At the r²SCAN level, barium tin oxide (Ba3Sn2O7) (I4/mmm, no. 139) shows a volume per atom of 15.5 Å³/atom.
At the r²SCAN level, lithium sulfide (Pnma, no. 62) shows a density of 1.77 g cm⁻³, an energy above the convex hull of competing phases of 60 meV atom⁻¹ and a cohesive energy (E_coh) of 3.49 eV/atom. Experimentally, Li2S (Fm-3m) has a cohesive energy of 3.59 eV per atom (heats of formation). Experimentally, Li2S (fluorite, Fm-3m) has a density of 1.63 g/cm³ (X-ray).
At the r²SCAN level, Gd2Ni2Pb intermetallic (Cmmm, no. 65) shows a density of 10.01 g cm⁻³, an energy above the convex hull of competing phases of 28 meV atom⁻¹, a cohesive energy (E_coh) of 4.51 eV/atom and a DOS at the Fermi level of 0.67 per eV per atom.
At the HSE level, sodium aurate (C2/c, no. 15) shows a calculated band gap of 3.28 eV.
At the r2SCAN+rVV10 level, cesium indium bismuth antimonide (CsInBiSb) (Pc, no. 7) shows a calculated direct band gap of 1.26 eV.
At the r²SCAN level, Fe3N (P6322) shows a formation energy of 0.01 eV/atom.
At the r²SCAN level, sodium bismuth cadmium oxide (Na3BiCdO5) (P-1, no. 2) (species: CO2) shows an energy release (−ΔE) on reactive uptake of CO2 of 1.51 eV per molecule and a CO2 uptake by weight in the first reaction step of 4.7 %.
According to r2SCAN+U, strontium iron tungstate (I4, no. 79) has a largest local moment of 3.84 Bohr magnetons, a saturation magnetic polarisation Js of 0.00 T and a magnetic energy difference ΔE = E_other − EFM (lowest-energy other order) of -61 meV per magnetic atom. In experiments on Sr2FeWO6 (P21/c), the ordered moment is 3.86 μB (for Fe, 10 K, neutron powder diffraction).
According to r²SCAN, cobalt phosphide (Co4P) (P-42_1c, no. 114) has a formation energy of -0.06 eV/atom.
According to the RPA on formation and cohesion (on PBEsol's orbitals), SrB2O4 (Pbcn) has a RPA atomization energy per atom of 6.06 eV/atom and an E_f (RPA) of -2.91 eV/atom.
According to r²SCAN, DyRh4In3 intermetallic (P4/mmm, no. 123) has a density of 11.11 g cm⁻³, an energy above the convex hull of competing phases of 23 meV atom⁻¹ and a DOS at the Fermi level of 0.25 per eV per atom.
According to r²SCAN, gallium chromium tantalum oxide (GaCr2TaO8) (Cmmm, no. 65) has a density of 6.54 g cm⁻³, an energy above the convex hull of competing phases of 72 meV atom⁻¹, a cohesive energy (E_coh) of 5.74 eV/atom and a DOS at the Fermi level of 0.12 per eV per atom.
At the r²SCAN level, SrCa2Ti3N6 (C2/m) shows a total magnetic moment per atom of 0.00 μB/atom.
According to r2SCAN+U, rubidium copper cobalt fluoride (RbCuCoF7) (P-1, no. 2) has a formation energy of -2.19 eV/atom.
According to r²SCAN, CNNa3O (R3m, no. 160) has a density of 2.04 g cm⁻³, an energy above the convex hull of competing phases of 99 meV atom⁻¹ and a cohesive energy (E_coh) of 3.90 eV/atom.
According to GGA-PBE, 3R-copper scandium oxide has a total magnetic moment per atom of 0.00 μB/atom.